Simulation summary

crystal  symmetry  case  lab value  functional  remark  result
GeSnSeTe  R-3m, No. 166  -  -  PET-OMat-S (machine-learned potential)  -  compression modulus 45 GPa
CaCdAl8O14  C2, No. 5  -  -  DFT-HSE06  -  calculated minimum vertical band gap 5.203 eV
CuGaSn  F-43m, No. 216  -  -  DFT-PBEsol  -  volume 18.7 Å³/atom
Zr4N2AsSb  P-6m2, No. 187  -  -  LAK  -  volume 17.2 Å³/atom
Al4Si  I4/m, No. 87  -  -  DFT-PBEsol  -  ρλ along the c-axis 5.145 10⁻¹⁶ Ω m²
rock-salt strontium oxide  -  -  volume 17.01 Å³/atom (diffraction)  DFT-r2SCAN  -  volume 17.3 Å³/atom
BaMo2O4  Imma, No. 74  -  -  BEEF-vdW  -  volume 14.8 Å³/atom
Sc2HfN  Immm  -  -  PET-OMat-S (machine-learned potential)  -  lowest optical-branch frequency at the BZ center (negative for an imaginary mode) 150.8 1/cm
LaAlTa2O8  Cmmm, No. 65  -  -  AM05  doubtful: it includes the strain energy of another functional's geometry  formation energy per atom -2.86 eV atom⁻¹
cubic double perovskite Cs2InBiCl6  -  -  -  GW (G₀W₀@HSE06)  -  calculated electronic band gap 2.82 eV
MnReIr10  C2/m, No. 12  -  -  DFT-HSE06  -  density of states N(E) averaged over approximately EF ± 0.4 eV 0.605 states/eV per atom; spin polarisation of the electronic states near the Fermi level 17.71 %; largest local magnetic moment (spin contribution) 4.096 Bohr magnetons
Rh2CuGa  Fm-3m, No. 225  -  -  r2SCAN+rVV10  -  volume 12.9 Å³/atom
Cd4AsPAt2  I-4, No. 82  -  -  DFT-PBEsol  -  compression modulus 35 GPa
KAlSe2  R-3m  -  -  PET-OMat-S (machine-learned potential)  -  formation energy per atom -1.00 eV atom⁻¹
Pb4Sb2O  I4/mmm  -  -  DFT-HSE06  -  calculated electronic band gap 0.00 eV
RaPdCl6  R-3m  -  -  DFT-PBEsol  -  calculated minimum vertical band gap 0.658 eV
rock-salt gallium telluride  -  -  GaTe (C2/m): volume 29.94 Å³/atom (diffraction)  rSCAN  -  volume 25.3 Å³/atom
RbLiCdSe2  I-4m2, No. 119  -  -  M11-L  -  effective mass of electrons 0.27 m_0
W8Hg  I4/mmm  -  -  DFT-r2SCAN  -  density of states N(E) averaged over approximately EF ± 0.2 eV 0.682 states/eV per atom
Cs2AuCl  Fm-3m, No. 225  -  -  HSEsol  -  calculated minimum vertical band gap 3.829 eV; G_VRH 9.01 GPa; E_VRH 22.54 GPa; C11 30.27 GPa; C12 7.56 GPa; C44 7.71 GPa
NiAgBi4  P4/mmm, No. 123  -  -  r2SCAN+rVV10  -  volume 26.3 Å³/atom
Ti3Pt2Ga  P4/mmm  -  -  optB88-vdW  -  C33 258.7 GPa; C44 102.1 GPa; ν_VRH 0.299; speed of sound (longitudinal, polycrystalline) 4.994 km/s; transverse sound velocity vt of the polycrystalline aggregate 2.676 km/s; Debye temperature derived from elastic moduli 356.1 K
TiFeCoSi  F-43m, No. 216  +0.75% biaxial strain parallel to (001)  unstrained TiFeCoSi (F-43m): saturation moment per atom 0.3108 μB (magnetometry)  DFT-r2SCAN  -  total magnetic moment per atom 0.25 μB per atom
Hf2CGe  R3m, No. 160  -  -  MACE-MPA-0 (machine-learned potential)  -  formation energy per atom -0.81 eV atom⁻¹